According to r²SCAN+rVV10, In2MgTe4 (R-3m) has a volume of 33.9 Å³ per atom. Measurements on Se (P21/c) find a volume of 28.47 Å³/atom (173 K, diffraction). At the DFT (PBE) level, Se (I41/acd) shows a volume of 50.9 Å³ per atom.